When AlCo2Ti (P4/mmm) is calculated with MACE-MPA-0 (machine-learned potential), the ΔEf is -0.55 eV/atom. In experiments on AlCo2Ti (Fm-3m), the formation enthalpy is -220 kJ/mol, or -0.57 eV/atom (powder, 298 K, high-temperature direct synthesis calorimetry).
When OsNbNa2O6 (R-3) is calculated with GGA-PBEsol, the ΔEf is -1.96 eV/atom.